Calculated properties

Experiment gives undoped LaHfNO2 (Pnma) a band gap of 3.35 eV. Within HSE06, a P(N) center in LaHfNO₂ (No. 24) (on 1 of 6 sublattice sites) is found to have a computed largest eigenvalue gap in the neighborhood of the Fermi level of 2.760 eV and a computed occupied-unoccupied gap of 2.760 eV.
Experiment gives undoped GeO2 (rutile, P42/mnm) an optical gap of 5.35 eV (direct-allowed transition). A neutral Vac(Ge) center in alpha-cristobalite germanium dioxide (No. 92) (24 atoms per supercell) was studied in HSE06, where its computed largest eigenvalue gap in the neighborhood of the Fermi level equals 2.713 eV, its computed occupied-unoccupied gap equals 2.713 eV, its total spin moment per cell equals 4 μB and its maximum atom-resolved spin moment equals 0.875 μB.
Within LDA, KH₄F₅ (No. 88) is found to have a computed largest eigenvalue gap in the neighborhood of the Fermi level of 7.225 eV and a computed occupied-unoccupied gap of 7.225 eV.
Ga₃PAs₂ (No. 156) was studied in r2SCAN, where its computed largest eigenvalue gap in the neighborhood of the Fermi level equals 1.255 eV and its computed occupied-unoccupied gap equals 1.255 eV.
As measured, AgAlO2 (R-3m) has a band gap of 3.2 eV (3-layer polytype, powder, diffuse reflectance). 3R-silver aluminate was studied in B1WC, where its computed largest eigenvalue gap in the neighborhood of the Fermi level equals 2.739 eV and its computed occupied-unoccupied gap equals 2.739 eV.
Within SCAN, AgAlSTe (I212121) is found to have a computed largest eigenvalue gap in the neighborhood of the Fermi level of 1.364 eV and a computed occupied-unoccupied gap of 1.364 eV.
Within optB88-vdW, a Rh(Te) center in InSiTe₃ (No. 162) (5.56% Rh-doped) is found to have a computed largest eigenvalue gap in the neighborhood of the Fermi level of 0.346 eV and a computed occupied-unoccupied gap of 0.000 eV.
In experiments on undoped Cu2ZnSnSe4 (I-4), the band gap is 1.0 eV. Re substituting for Sn in kesterite Cu2ZnSnSe4 (I-4) (1 in 5) was studied in HISS, where its computed largest eigenvalue gap in the neighborhood of the Fermi level equals 1.173 eV, its computed occupied-unoccupied gap equals 1.173 eV, its total spin moment per cell equals 1 μB and its maximum atom-resolved spin moment equals 0.692 μB.
A Cu(Ca) center in Ca₂Ga₂O₅ (No. 46) (on 1 of 8 sublattice sites) was studied in HSE06, where its computed largest eigenvalue gap in the neighborhood of the Fermi level equals 3.326 eV, its computed occupied-unoccupied gap equals 3.326 eV, its total spin moment per cell equals 1 μB and its maximum atom-resolved spin moment equals 0.748 μB.
Within LDA, a neutral Vac(Na) center in NaTlO₂ (No. 194) (32 atoms per supercell) is found to have a computed largest eigenvalue gap in the neighborhood of the Fermi level of 0.444 eV and a computed occupied-unoccupied gap of 0.000 eV.
A H(O) center (site 1 of 4) in orthorhombic CaGe₂O₅ (on 1 of 20 sublattice sites) was studied in r2SCAN, where its computed largest eigenvalue gap in the neighborhood of the Fermi level equals 2.809 eV and its computed occupied-unoccupied gap equals 0.673 eV.
Measurements on undoped PbSe (halite, Fm-3m) find a band gap of 0.27 eV. A Rh(Pb) center in rock salt lead selenide (on 1 of 16 sublattice sites) was studied in SOGGA11-X (remark: doubtful), where its computed largest eigenvalue gap in the neighborhood of the Fermi level equals 0.331 eV and its computed occupied-unoccupied gap equals 0.000 eV.
Within PBEsol, a Si(B) center (site 2 of 2) in Al₂B₃N₅ (No. 119) (16.7% Si-doped) is found to have a computed largest eigenvalue gap in the neighborhood of the Fermi level of 2.492 eV and a computed occupied-unoccupied gap of 0.000 eV.
A N(S) center (site 1 of 3) in BaCaGeS₄ (No. 11) (on 1 of 16 sublattice sites) was studied in HISS, where its computed largest eigenvalue gap in the neighborhood of the Fermi level equals 2.748 eV, its computed occupied-unoccupied gap equals 2.748 eV, its total spin moment per cell equals 1 μB and its maximum atom-resolved spin moment equals 0.663 μB.
Experimentally, undoped ZrSiO4 (body-centred tetragonal, I41/amd) has a band gap of 6.5 eV (approximate experimental value). A Re(Zr) center in scheelite-type zirconium silicate (on 1 of 8 sublattice sites) was studied in PBEsol, where its computed largest eigenvalue gap in the neighborhood of the Fermi level equals 2.249 eV and its computed occupied-unoccupied gap equals 0.875 eV.
Within PBEsol, a F(O) center (site 1 of 4) in Mg₃ZnO₄ (No. 129) (12.5% F-doped) is found to have a computed largest eigenvalue gap in the neighborhood of the Fermi level of 1.046 eV and a computed occupied-unoccupied gap of 0.000 eV.
AgCd₂AlO₄ (No. 121) was studied in TASK, where its computed largest eigenvalue gap in the neighborhood of the Fermi level equals 1.014 eV and its computed occupied-unoccupied gap equals 1.014 eV.
In experiments on AlAs (F-43m), the band gap is 2.2 eV (zinc blende, 300 K). aluminum arsenide was studied in mBJ, where its computed largest eigenvalue gap in the neighborhood of the Fermi level equals 2.177 eV and its computed occupied-unoccupied gap equals 2.177 eV.
Within HISS, Ba₂LaNbO₆ (No. 14) is found to have a computed largest eigenvalue gap in the neighborhood of the Fermi level of 5.333 eV and a computed occupied-unoccupied gap of 5.333 eV.
A neutral Vac(O) center (site 1 of 2) in YGe₂TaO₈ (No. 82) (24 atoms per supercell) was studied in mBEEF, where its computed largest eigenvalue gap in the neighborhood of the Fermi level equals 2.520 eV and its computed occupied-unoccupied gap equals 2.520 eV.
Within r2SCAN+SOC, a neutral Vac(Se) center (site 2 of 6) in a sheet of Pt₂SSe₃ (36 atoms per supercell) is found to have a computed largest eigenvalue gap in the neighborhood of the Fermi level of 0.621 eV and a computed occupied-unoccupied gap of 0.621 eV.
Within r2SCAN+D3(BJ), Ra₂YOsO₆ (No. 225) (remark: not the ground state) is found to have a computed largest eigenvalue gap in the neighborhood of the Fermi level of 0.648 eV and a computed occupied-unoccupied gap of 0.648 eV.
MgCoCrS₄ (No. 74) was studied in PBEsol+SOC, where its computed largest eigenvalue gap in the neighborhood of the Fermi level equals 0.318 eV and its computed occupied-unoccupied gap equals 0.318 eV.
Experimentally, CdSnO3 (R-3) has a band gap of 3.07 eV (ilmenite). Within r2SCANh, ilmenite-type cadmium metastannate is found to have a computed largest eigenvalue gap in the neighborhood of the Fermi level of 2.566 eV and a computed occupied-unoccupied gap of 2.566 eV.